DFT results

compound  space group  case  functional  remark  result  experiment
rutile GeO2  -  -  DFT-r2SCAN  -  calculated band gap 2.28 eV  band gap 4.68 eV (rutile)
orthorhombic perovskite NaTaO3  Pnma  at 8 GPa  HSE06@PBE  -  calculated band gap 4.81 eV  NaTaO3 (orthorhombic, Pnma) at ambient pressure: band gap 4.1 eV (direct)
MoSi  P213  +2.4% biaxial strain in the (110) plane  DFT-PBEsol  -  calculated band gap 0.00 eV  -
TaNbSiGe  Pmm2  -  DFT-PBEsol  -  density of states within about 0.2 eV of the Fermi level 0.376 states/eV per atom  -
gamma-CuTi-type ZrAg  -  -  DFT-r2SCAN  -  density of states within about 0.2 eV of the Fermi level 0.538 states/eV per atom; mean Fermi velocity 5.054 10⁵ m/s; shear modulus (Hill average) 51.16 GPa; Young's modulus (Hill average) 133.7 GPa; elastic constant C11 158.7 GPa; elastic constant C12 92.79 GPa  -
Ga4Al2P5As  Cm  -1% biaxial strain in the (001) plane  DFT-PBEsol  -  longest distance from Al to its first shell of neighbours 2.417 Å; strain normal to the (001) plane 0.765 %  -
SiO2  P6322  +1.5% biaxial strain in the (11-20) plane  DFT-PBE  -  strain normal to the (11-20) plane -0.193 %  -
GeSb2Te4  R3m  -  DFT-HSE06  -  calculated smallest direct gap 0.414 eV  -
TlBr  F-43m  on the lattice of TlCl  HSE06@PBE  -  calculated smallest direct gap 3.534 eV  unstrained TlBr (Pm-3m): smallest direct gap 3.05 eV (optical)
Sn4SeS3  Pm-3m  -  DFT-PBE  -  volume 25.8 Å³ per atom  -
Ca3FeGaO6  R-3c  -  PBE+U  -  lattice constant a 9.291 Å; lattice constant c 10.67 Å  -
Ga2ScAlO6  R-3  -  MACE-MPA-0 (machine-learned potential)  -  elastic constant C44 68.59 GPa; Poisson's ratio (Hill average) 0.264; longitudinal speed of sound in a polycrystal 7.646 km/s; transverse speed of sound in a polycrystal 4.330 km/s; elastic Debye temperature 654.0 K  -
Re2Se3S  -  nanosheet, -0.75% biaxial strain in its plane  DFT-PBEsol  doubtful  electron affinity 3.89 eV  -
Sn2ZrTiO6  R3m  -  DFT-PBEsol  -  mean electron mass 1.34 electron masses  -
Cs2SrZnBr6  I4/m  -  PET-OMat-S+D3(BJ) (machine-learned potential)  -  bulk modulus 24 GPa  -
PdNi  R-3m  +1.5% biaxial strain in the (0001) plane  DFT-PBEsol  -  lattice constant a 2.691 Å; lattice constant c 12.38 Å; density 10.60 g/cm³; mean distance to the nearest neighbour 2.583 Å; shortest distance from Pd to its first shell of neighbours 2.583 Å; longest distance from Pd to its first shell of neighbours 2.691 Å  -
ZnCdGa4O8  F-43m  -  MACE-MPA-0 (machine-learned potential)  -  longitudinal speed of sound in a polycrystal 6.245 km/s; transverse speed of sound in a polycrystal 3.139 km/s; elastic Debye temperature 466.3 K  -
Ge3Si3N8  Pm  -0.5% biaxial strain in the (100) plane  HSE06@PBE  -  calculated band gap 4.89 eV  -
double perovskite Ba2CaTeO6  -  -  DFT-PBEsol  -  mean electron mass 0.46 electron masses  -
NaBr  F-43m  -  HSE06@PBE  -  calculated band gap 5.37 eV  NaBr (Fm-3m): optical gap 6.7 eV (lowest absorption peak)
Pb2TiSnO6  P4/mmm  at 8 GPa  DFT-PBE  -  calculated band gap 2.33 eV  -
PtPd  Imma  -  DFT-r2SCAN  -  density 16.57 g/cm³; mean distance to the nearest neighbour 2.772 Å; lattice constant a 5.543 Å; lattice constant b 7.845 Å; lattice constant c 5.560 Å  -
GeBiSbTe4  -  sheet  DFT-PBEsol  -  lattice constant a 4.222 Å; mean distance to the nearest neighbour 2.966 Å; height between the outermost atoms 11.01 Å  -
InGa3TeSe3  P3m1  +1% biaxial strain in the (0001) plane  DFT-HSE06  -  calculated band gap 0.59 eV  -